Computed values

## PbCaSb2O7 (Imma)
r²SCAN results
incompressibility: 155 GPa

## intermetallic NaLi2Co4Ga5 (P4/nmm)
r2SCAN+rVV10 results
mass per unit volume: 5.59 g cm⁻³
decomposition energy (negative if stable): 62 meV atom⁻¹
atomisation energy per atom: 3.46 eV atom⁻¹
Fermi-level density of states: 0.36 per eV per atom

## Zr2Y2O6ClF (R3m)
r2SCAN+rVV10 results
calculated VBM–CBM gap: 4.43 eV

## intermetallic Na3NiAg2Sn3 (P-62m)
r²SCAN results
cell volume per atom: 21.7 Å³ per atom

## Ga3In2Hg4RbSe6S6 (P1)
r²SCAN results
hydrogenic donor ionization energy ED: 15.4 meV
donor Bohr radius: 34.4 Å
static dielectric constant for point-charge screening: 13.6

## intermetallic Ba2AgIn7 (P-4m2)
r2SCAN+rVV10 results
elongation of the equilibrium crystal habit: 1.02
flatness of the equilibrium crystal habit: 1
Wulff-shape surface energy Σγ_hkl A_hkl/ΣA_hkl: 0.74 J/m2
E_f of a 5 nm nanoparticle: -0.311 eV atom⁻¹
sphericity of the equilibrium crystal shape: 0.95

## W5Mg3LiNaN10 (Pm)
r²SCAN results
net spin moment: 0.00 μ_B/atom

## hafnium nitride (Hf3N4) (R-3m)
r²SCAN results
net spin moment: 0.00 μ_B/atom

## ruthenium hafnium germanide (Ru2HfGe) (Fm-3m), elements: metals
r²SCAN results
lowest E_f (antisite pair): 1.35 eV

## BeAg2SiTe4 (I-4)
DD-r2SCANH with spin-orbit coupling results
DD-r²SCANH Eg(min. direct) − Eg(fundamental): 0.15 eV

## Y4N2Te3 (Pnna)
r²SCAN results
mass per unit volume: 5.43 g cm⁻³
decomposition energy (negative if stable): -5 meV atom⁻¹
atomisation energy per atom: 5.47 eV atom⁻¹

## MoTi2Te2S4 (R-3m)
r2SCAN+rVV10 results
enthalpy of formation: -1.11 eV atom⁻¹

## intermetallic LiRhAl2 (Fm-3m)
r²SCAN results
incompressibility: 130 GPa

## spinel Cd2SiO4
r²SCAN results
cell volume per atom: 11.7 Å³ per atom

## AgKTeS3 (P21/c), P_S
the study of a defect (r2SCAN+rVV10, along one configuration coordinate) results
Huang–Rhys parameter S of the defect center: 17.0

## La3O4 (P-3m1)
r²SCAN results
mass per unit volume: 6.19 g cm⁻³
decomposition energy (negative if stable): 22 meV atom⁻¹
atomisation energy per atom: 6.79 eV atom⁻¹

## intermetallic ZrTaRu2 (Fm-3m)
r2SCAN+rVV10 results
shear modulus of elasticity: 64 GPa
E: 177 GPa

## Sc6Os6Ga17 (Fm-3m), interstitial He
r²SCAN results
binding energy (BE) of one additional He atom: -0.51 eV
excess volume of the cell with one added He atom over the pristine cell: 8.1 Å^3
net cell magnetic moment change ΔM for one added He atom: 0.00 Bohr magnetons

## RaBON (R-3c)
r2SCAN+D4 results
net spin moment: 0.00 μ_B/atom

## thallium yttrium chloride (TlY2Cl7) (P21/c)
r2SCAN+rVV10 results
enthalpy of formation: -2.43 eV atom⁻¹

## Ti7Si16TeO48 (P2)
r2SCANh results
enthalpy of formation: -3.02 eV atom⁻¹

## intermetallic ScIrAl2 (Cmcm)
r²SCAN results
calculated VBM–CBM gap: 0.00 eV

## zircon-type VScO4 (I41/amd)
HSE results
calculated direct band gap: 4.17 eV
lab value: optical gap = 3.49 eV (77 K, lowest band of the luminescence excitation spectrum)

## Fe7ZnSi4O16 (Pc)
r2SCAN+U results
net spin moment: 0.00 μ_B/atom

## indium selenide (InSe) (C2/c), no spin
r2SCAN+rVV10 results
cell volume per atom: 29.4 Å³ per atom

## tantalum platinum carbide (Ta8Pt2C7) (P4/mmm)
r²SCAN results
cell volume per atom: 12.2 Å³ per atom

## indium aluminum oxide (InAlO3) (Pna21), H_i
derived from HSE06, and from a hydrogen-like model (on r2SCAN's band mass), and from the study of a defect (r2SCAN, against HSE06's band edges) results
defect formation energy of hydrogen in the +1 charge state at the hydrogen donor transition level: 1.55 eV

## (001) intermetallic Ni6IrZn3Al2 surface (P1)
r²SCAN results
remark: on the Ni3Zn side of (001), next to Ni
r2SCAN activation energy for CH4 dissociation from the gas phase: 0.46 eV
r2SCAN activation energy for dissociation of adsorbed CH4: 0.54 eV
r2SCAN transition-state energy for CH4 dissociation: 0.46 eV
energy of dissociatively adsorbed CH4 with adjacent fragments, using the r²SCAN functional: -0.23 eV

## Sb2O8STe (P-1)
G0W0 with the Bethe-Salpeter equation (from r2SCAN) results
lowest direct exciton energy (G0W0+BSE): 4.92 eV
calculated exciton binding energy included in the optical gap: 0.85 eV

## barium hafnium zirconium oxide (Ba2HfZrO6) (Fm-3m)
r²SCAN results
enthalpy of formation: -3.64 eV atom⁻¹

## La2Pt6Si (P-3m1)
r²SCAN results
net spin moment: 0.00 μ_B/atom

## (010) Cr2GeO6 surface (Cmmm)
r²SCAN results
surface formation energy: 1.14 J/m2